## Tm2CeO4 (C2/m, monoclinic)
r2SCAN+U results
remark: 4f moments left out; the magnetic order is undecided
largest atomic moment: 0.94 μB
magnetisation: 0.00 T

## Co2Mg3 (P4_132, cubic)
revTPSS results
largest atomic moment: 1.47 μB
magnetisation: 0.41 T
size of the spin polarisation at Fermi level: 8 %
lead of parallel spins over the best other order: 51 meV per magnetic atom

## Ru3Co (P-3m1, trigonal)
r2SCAN results
remark: the magnetic order is undecided
largest atomic moment: 1.94 μB
magnetisation: 0.38 T
size of the spin polarisation at Fermi level: 16 %
lead of parallel spins over the best other order: 3 meV per magnetic atom

## Ru3CrO8 (Cmmm, orthorhombic)
r2SCAN results
largest atomic moment: 2.02 μB
magnetisation: 0.04 T
size of the spin polarisation at Fermi level: 20 %
lead of parallel spins over the best other order: -77 meV per magnetic atom

## NbMnAuSnSi (Cmc21)
r2SCAN results
remark: the magnetic order is undecided
largest atomic moment: 3.88 μB
magnetisation: 0.49 T
size of the spin polarisation at Fermi level: 40 %
lead of parallel spins over the best other order: 1 meV per magnetic atom

## double perovskite MnCoNd2O6
HSE06 results
remark: 4f moments left out
largest atomic moment: 2.70 μB
magnetisation: 0.61 T
lead of parallel spins over the best other order: 16 meV per magnetic atom

## Pd5Ni (P4/mmm, tetragonal)
r2SCAN results
largest atomic moment: 1.11 μB
magnetisation: 0.36 T
size of the spin polarisation at Fermi level: 67 %
lead of parallel spins over the best other order: 28 meV per magnetic atom

## CrReF7 (C2221)
r2SCAN+U+rVV10 results
largest atomic moment: 2.44 μB
magnetisation: 0.00 T
lead of parallel spins over the best other order: -15.3 meV per magnetic atom

## V3PdSb3 (C2/m)
r2SCAN+rVV10 results
largest atomic moment: 2.07 μB
magnetisation: 0.18 T
size of the spin polarisation at Fermi level: 4 %

## Ni11S24 (P2/m, monoclinic)
r2SCAN results
remark: the magnetic order is undecided
largest atomic moment: 1.22 μB
magnetisation: 0.00 T
size of the spin polarisation at Fermi level: 0.00 %
lead of parallel spins over the best other order: -77 meV per magnetic atom

## Cu4SiO6 (I-42d, tetragonal)
r2SCAN+U results
largest atomic moment: 0.66 μB
magnetisation: 0.00 T
lead of parallel spins over the best other order: -17 meV per magnetic atom

## CrHoO4 (I4_1/amd, tetragonal)
r2SCAN+U results
remark: 4f moments left out
largest atomic moment: 0.80 μB
magnetisation: 0.15 T
lead of parallel spins over the best other order: 5 meV per magnetic atom

## Al10FeCr (P312, trigonal)
r2SCAN results
largest atomic moment: 2.26 μB
magnetisation: 0.00 T
size of the spin polarisation at Fermi level: 0.00 %
lead of parallel spins over the best other order: -84 meV per magnetic atom

## Pt2SnVSe6 (P3m1)
r2SCAN+rVV10 results
remark: the magnetic order is undecided
largest atomic moment: 1.57 μB
magnetisation: 0.07 T
size of the spin polarisation at Fermi level: 28 %
lead of parallel spins over the best other order: 3 meV per magnetic atom

## Fe5WP3 (Amm2, orthorhombic)
r2SCAN results
largest atomic moment: 2.90 μB
magnetisation: 1.31 T
size of the spin polarisation at Fermi level: 46 %
lead of parallel spins over the best other order: 24.6 meV per magnetic atom

## Mn2TiSiC2 (P6_3/mmc, hexagonal)
r2SCAN results
largest atomic moment: 2.00 μB
magnetisation: 0.00 T
size of the spin polarisation at Fermi level: 0.00 %
lead of parallel spins over the best other order: -24 meV per magnetic atom

## TcSrO3 (Pnma, orthorhombic)
HSE06 results
largest atomic moment: 1.61 μB
magnetisation: 0.00 T
lead of parallel spins over the best other order: -298 meV per magnetic atom
measured: ordered moment = 1.9 μB (perovskite, powder, for Tc, earlier experiment)

## Fe3Ni24Ge4Sb (Pm-3m)
r2SCAN results
largest atomic moment: 3.29 μB
magnetisation: 0.63 T
size of the spin polarisation at Fermi level: 39 %
lead of parallel spins over the best other order: 150 meV per magnetic atom

## MnPdSb6 (Pn-3)
r2SCAN+rVV10 results
largest atomic moment: 3.18 μB
magnetisation: 0.00 T
size of the spin polarisation at Fermi level: 0.00 %
lead of parallel spins over the best other order: -104 meV per magnetic atom

## CrIrSi2 (P21/m)
r2SCAN results
largest atomic moment: 2.16 μB
magnetisation: 0.00 T
size of the spin polarisation at Fermi level: 0.00 %
lead of parallel spins over the best other order: -107 meV per magnetic atom

## Ta2EuS6 (P-3, trigonal)
r2SCAN results
largest atomic moment: 6.76 μB
magnetisation: 0.37 T
lead of parallel spins over the best other order: 3 meV per magnetic atom

## Ga4CrV7N4 (P6_3mc, hexagonal)
r2SCAN results
largest atomic moment: 2.20 μB
magnetisation: 0.00 T
size of the spin polarisation at Fermi level: 0.00 %
lead of parallel spins over the best other order: -24 meV per magnetic atom

## O'3-NiNaO2
r2SCAN results
remark: the magnetic order is undecided
largest atomic moment: 0.83 μB
magnetisation: 0.30 T
lead of parallel spins over the best other order: 0.0 meV per magnetic atom
measured: ordered moment = 1 μB (monoclinic Jahn-Teller distorted layered structure, powder, for Ni, neutron diffraction)

## AlV5Ti2 (P4/mmm, tetragonal)
r2SCAN results
largest atomic moment: 1.99 μB
magnetisation: 0.00 T
size of the spin polarisation at Fermi level: 0.00 %

## RhBaO3 (Pnma, orthorhombic)
r2SCAN results
remark: the magnetic order is undecided
largest atomic moment: 0.55 μB
magnetisation: 0.00 T
size of the spin polarisation at Fermi level: 0.00 %
lead of parallel spins over the best other order: -1.7 meV per magnetic atom

## MoCrYN4 (Pmmn, orthorhombic)
r2SCAN results
largest atomic moment: 1.11 μB
magnetisation: 0.00 T
size of the spin polarisation at Fermi level: 0.00 %

## Y4MnFe2AlO12 (P21/c)
r2SCAN results
remark: the magnetic order is undecided
largest atomic moment: 3.82 μB
magnetisation: 0.21 T
lead of parallel spins over the best other order: -136 meV per magnetic atom

## GeTcO3 (R-3)
r2SCAN results
largest atomic moment: 1.35 μB
magnetisation: 0.00 T
lead of parallel spins over the best other order: -161 meV per magnetic atom

## VSb2O4 (P4_2/mbc, tetragonal)
r2SCAN results
largest atomic moment: 1.79 μB
magnetisation: 0.00 T
size of the spin polarisation at Fermi level: 0.00 %
lead of parallel spins over the best other order: -20 meV per magnetic atom

## IrHfPtO6 (Pmn2_1, orthorhombic)
r2SCAN results
largest atomic moment: 0.25 μB
magnetisation: 0.00 T
size of the spin polarisation at Fermi level: 0.00 %
lead of parallel spins over the best other order: -7 meV per magnetic atom

## NiBiO2F (Cc, monoclinic)
r2SCAN+rVV10 results
largest atomic moment: 1.58 μB
magnetisation: 0.00 T
lead of parallel spins over the best other order: -86 meV per magnetic atom

## SnCr5 (C2/m, monoclinic)
r2SCAN results
largest atomic moment: 3.14 μB
magnetisation: 0.00 T
size of the spin polarisation at Fermi level: 0.00 %